| Compound | Symmetry | Case | Method | Remark | Result | lab value |
|---|---|---|---|---|---|---|
| Ni7As2Te | I4/mmm | (100) surface, 5.7 Å film | HSE06 | doubtful: it includes the strain energy of another functional's geometry | γ$_{surf}$ 1.11 J m⁻² | - |
| Sn$_7$Ru$_3$ | Im$\bar{3}$m, cubic | Cu incorporated on the Sn sublattice (7-fold site), site fraction 1/28 | r²SCAN | - | calculated energy of the lowest unoccupied state relative to the highest occupied state 0.000 eV | - |
| CuO2Br | - | (11-20) film, about 9 Å thick (on the ordered crystal's own axes) | HSE06 | - | N(E) within ~0.2 eV of E$_F$ 0.264 states/eV per atom; spin polarization near the Fermi level 9.47 %; maximum spin magnetic moment on a single atom 0.944 μ_B | - |
| BiAgSr$_2$ | Fm$\bar{3}$m, cubic | (1 1 0) surface plane, d$_{slab}$ = 5.6 Å | GGA-PBEsol | - | γ$_{surf}$ 0.56 J m⁻² | - |
| SrBi2Al2O7 | R32 | Pb substituting for Bi, 1 in 8 | GGA-PBEsol | - | calculated largest energy gap near the Fermi level 2.709 eV; calculated energy of the lowest unoccupied state relative to the highest occupied state 0.422 eV | - |
| Ca2PbBr6 | P-31m | (10-10) surface, 12.6 Å film | HSE06 | - | calculated smallest direct gap 4.644 eV | - |
| AlRhIrCa$_2$ | Imm2, orthorhombic | - | HSE06 | - | calculated electronic band gap 0.00 eV | - |
| Na$_3$TeH | P6$_3$/mmc, hexagonal | Se incorporated on the Te sublattice, site fraction 1/6 | r²SCAN | - | substitution energy -0.13 eV | - |
| NiIrMo$_2$Ge$_2$ | P$\bar{4}$m2, tetragonal | (0 0 1) surface plane, d$_{slab}$ = 12.6 Å | r²SCAN+rVV10 | - | net magnetization 0.29 μB per atom | - |
| CoNa3O2 | P42/mnm, tetragonal | (100) face, film 9.3 angstroms in thickness | HSE06 | - | nearest-neighbor distance averaged over all atoms 2.010 angstrom; distance between the top and bottom atomic planes of the slab 8.903 angstrom; shortest interatomic contact 1.729 angstrom | - |
| vacancy-ordered double perovskite rubidium hexabromopalladate | - | (1 1 0) surface plane, d$_{slab}$ = 14.6 Å | GGA-PBEsol | - | ionization potential (IP) 6.37 eV | - |
| SrRh2B2N | I4/mmm | neutral N vacancy, 30-atom cell | HSE06 | - | N(E) within ~0.4 eV of E$_F$ 0.159 states/eV per atom | - |
| Co5IrPtRhRu2 | Cm, no. 8 | - | GGA-PBEsol | - | V/N 12.3 Å³/atom | - |
| AlZnTi$_2$ | P4/mmm, tetragonal | neutral C interstitial, supercell of 32 atoms | HISS | - | N(E) within ~0.4 eV of E$_F$ 0.556 states/eV per atom | - |
| Cr$_3$Cu$_2$SbSe$_8$ | R$\bar{3}$m, rhombohedral | neutral Se vacancy (next to 3 Cr and 1 Cu), supercell of 28 atoms | PBEsol+DMFT | - | largest long-lived d-shell local moment in the paramagnetic state 3.606 μ_B; maximum instantaneous local moment of a d shell 3.788 μ_B | - |
| ZnCdMgSe$_3$ | P3m1, trigonal | - | HSE06 | - | formation enthalpy -1.00 eV/atom | - |
| ZrBaP$_2$ | R$\bar{3}$m, rhombohedral | (11$\bar{2}$0) surface plane, d$_{slab}$ = 5.9 Å | r²SCAN+SOC | - | work function Φ 3.39 eV | - |
| AlZnFe$_2$ | I4/mmm, tetragonal | Hg incorporated on the Zn sublattice, site fraction 1/9 | MS1 | doubtful: it includes the strain energy of another functional's geometry | substitution energy 0.92 eV | - |
| AgLaMgSi$_2$ | I$\bar{4}$m2, tetragonal | (1 0 0) surface plane, d$_{slab}$ = 6.4 Å | PBEsol+D3 | doubtful | N(E) within ~0.2 eV of E$_F$ 0.623 states/eV per atom | - |
| Cr$_6$ZrGe$_6$ | P6/mmm, hexagonal | neutral C interstitial, 39-site supercell, all Δμ = 0 relative to the elemental phases | HSE06 | doubtful: it includes the strain energy of another functional's geometry | energy of formation 2.79 eV | - |
| CdAg$_2$SiS$_2$Se$_2$ | Fmm2, orthorhombic | - | GGA-PBEsol | - | bulk modulus K 63 GPa | - |
| L21 SnFe$_2$Ti | - | - | HSE06 | - | V/N 13.2 Å³/atom | volume 14.01 Å³/atom (diffraction) |
| Ga4Al4N7P | Cm | neutral Ga vacancy (site 2 of 4), 32-atom cell | r²SCAN+D3(BJ)-ATM | doubtful: the moment doesn't fit the electron count, so bands are partly filled on this k-mesh | total spin moment per cell 2 μ_B; maximum spin magnetic moment on a single atom 0.518 μ_B | - |
| InK$_3$Br$_4$ | I4/mmm, tetragonal | (1 0 0) surface plane, d$_{slab}$ = 6.5 Å | LDA | - | CBM depth below vacuum 1.96 eV | - |